First-principles data

| Formula | Space group | System | Theory | Remark | Result | experiment |
|---|---|---|---|---|---|---|
| Zn6SiGe2O12 | P1 | - | DFT-r2SCAN | - | mean high-frequency relative permittivity 3.181; static refractive index n(0) averaged over directions 1.784 | - |
| monoclinic Ca5Pd2(001) surface | No. 15 | slab thickness = 7.6 Å | DFT (LDA) | - | electron work function 3.1 eV | - |
| monoclinic In2Ga4Te5Se | No. 8 | - | HSE06+D3 | - | theoretical bandgap energy 1.6 eV | - |
| rhombohedral BaCaCuAl | No. 160 | Ni replacing Al (NiAl), site fraction 1/7 | OFR2 | - | density of states within about 0.4 eV of the Fermi energy 0.882 states/eV per atom | - |
| cubic ZrRuIrAl(110) surface | No. 216 | slab thickness = 4.4 Å | DFT-PBEsol | - | surface formation energy 2.2 J/m² | - |
| tetragonal Sr2Cu2ZnO2S2 | No. 139 | - | DFT-r2SCAN | - | a-axis lattice constant 3.990 Å; unit-cell parameter c 17.77 Å | a = 4.008, c = 17.72 Å (powder X-ray diffraction) |
| orthorhombic GaAlS3(010) surface | No. 62 | slab thickness = 7.1 Å | SCAN | - | valence band maximum below the vacuum level 7.0 eV | - |
| tetragonal VNiGa2 | No. 123 | - | MACE-MPA-0 (machine-learned potential) | - | K0 130 GPa | - |
| tetragonal Sc5CoNi4 | No. 123 | - | DFT-HSE06 | doubtful: it includes the strain energy of another functional's geometry | formation energy per atom -0.5 eV per atom | - |
| cubic Cs2KIrH6 | No. 225 | - | PET-MAD-S 1.6 (machine-learned potential) | - | aggregate compressional wave velocity VP 2.963 km/s; isotropic aggregate VS 1.709 km/s; Debye temperature ΘD from the average sound velocity 217.3 K | - |
| Sr2Au | Pnnm | neutral Au vacancy, 24-atom cell | DFT-r2SCAN | - | density of states within about 0.4 eV of the Fermi energy 0.702 states/eV per atom | - |
| hexagonal PdAuAg6 | No. 187 | neutral Au-on-Ag antisite defect (AuAg) (site 1 of 2), 24 atoms per supercell | DFT-r2SCAN | - | density of states within about 0.4 eV of the Fermi energy 0.268 states/eV per atom | - |
| orthorhombic Hf2ZrCoCu2Al3 | No. 38 | - | PET-OMat-S (machine-learned potential) | without LO-TO splitting | ω_max(Γ) 356 cm⁻¹ | - |
| cubic NaIn2GaF6 | No. 225 | neutral Ga-on-Na antisite defect (GaNa), 40-atom supercell, referenced to the pure elements | DFT-r2SCAN | - | E_form 3.8 eV | - |
| NaSr4B3N6 | Im-3m | neutral B interstitial, 28-atom cell | DD-PBE0 | - | theoretical gap between the highest occupied and lowest unoccupied levels 2.229 eV; net spin magnetic moment per cell 1 μ_B; largest local magnetic moment (spin contribution) 0.089 μ_B | - |
| Ca3Zn2Ge4 | C2/m | (010) surface, 8.4 Å film | vdW-DF3-opt1 | - | density of states within about 0.2 eV of the Fermi energy 0.355 states/eV per atom | - |
| 2Ha-TaSe2 | - | Ru replacing Ta (RuTa), site fraction 1/8 | rVV10 | - | ΔE_sub 0.6 eV | - |
| γ-Ti3O5 | - | - | GFN1-xTB (tight binding) | - | density of states within about 0.4 eV of the Fermi energy 1.377 states/eV per atom | - |
| rhombohedral Ag3NO3Se | No. 161 | - | OFR2 | - | theoretical maximum bandgap in the neighbourhood of the Fermi energy 0.685 eV; theoretical gap between the highest occupied and lowest unoccupied levels 0.685 eV | - |
| AlB2-type MgB2 | No. 191 | Ni replacing Mg (NiMg), site fraction 1/8 | DFT-HSE06 | - | density of states within about 0.4 eV of the Fermi energy 0.174 states/eV per atom | - |
| Mo2SeTe3 | Cm | sheet, 3 layers | HISS | doubtful | electron affinity (EA) 4.6 eV | - |
| TaCu5 | P4/mmm | (110) surface, 5.7 Å film | PET-OMat-S (machine-learned potential) | - | surface formation energy 1.8 J/m² | - |
| monoclinic Pd6SnAs | No. 12 | - | DFT-PBEsol | - | cell volume per atom 15 Å³/atom | - |
| NiAlNO | P4/nmm | (100) surface, 5.3 Å film | DFT-HSE06 | doubtful: it includes the strain energy of another functional's geometry | surface formation energy 0.5 J/m² | - |
| triclinic InGa7As2Sb6 | No. 1 | neutral Sb vacancy (VSb) (site 1 of 6), 32-atom supercell, referenced to the pure elements | r2SCAN+SOC | doubtful: it includes the strain energy of another functional's geometry | E_form 3.1 eV | - |
| tetragonal Hf3Zr2CN4 | No. 107 | - | PET-OMat-S (machine-learned potential) | - | K0 240 GPa | - |
| monoclinic Sc2AgGa2(010) surface | No. 12 | slab thickness = 4.2 Å | rMS-RPBEl | - | density of states within about 0.2 eV of the Fermi energy 1.043 states/eV per atom | - |
| cubic ScPd2Pb | No. 225 | Bi replacing Pb (BiPb), 12.5% Bi doping | DFT-r2SCAN | - | a-axis lattice constant 6.656 Å; mean dopant–neighbour distance over the 8 closest atoms 2.918 Å; atomic volume change ΔΩ/Ω0 0.383 % | - |
| orthorhombic Ba3Ge4(100) surface | No. 71 | slab thickness = 10.6 Å | r2SCAN+SOC | doubtful: it includes the strain energy of another functional's geometry | surface formation energy 0.4 J/m² | - |
| orthorhombic SmOF(010) surface | No. 62 | slab thickness = 5.6 Å | DFT-PBEsol | - | electron work function 3.8 eV | - |
| Y2Ni4ZnAs3 | C222 | Co substituting for Ni (site 2 of 3), 1 in 12 | DFT-PBEsol | - | density of states within about 0.4 eV of the Fermi energy 0.573 states/eV per atom; spin polarization P close to the Fermi level -5.66 %; largest local magnetic moment (spin contribution) 0.790 μ_B | - |
| orthorhombic Ta4ReWMn2 | No. 25 | - | AM05 | - | cell volume per atom 15 Å³/atom | - |